Simulation summary

Ba3Bi2TeO9 [P-3c1] by DFT (r2SCAN) → cohesion energy 4.65 eV/atom
Ag5SbS4 [Cmc21] by LAK → cell length a 7.946 Å, lattice parameter b 12.773 Å, unit-cell parameter c 9.279 Å [experiment: a = 7.873, b = 12.467, c = 8.583 Å (diffraction, on the paper's own axes)]
orpiment (As2S3) by HSEsol → formation enthalpy -0.16 eV/atom [experiment: formation enthalpy = -96.2 kJ/mol (orpiment, 298.15 K)]
thenardite-type Cd2SiO4 by vdW-DF3-opt2 → cell length a 6.031 Å, lattice parameter b 9.838 Å, unit-cell parameter c 11.896 Å [experiment: a = 6.011 Å (single crystal, single-crystal X-ray diffraction, on the paper's own axes)]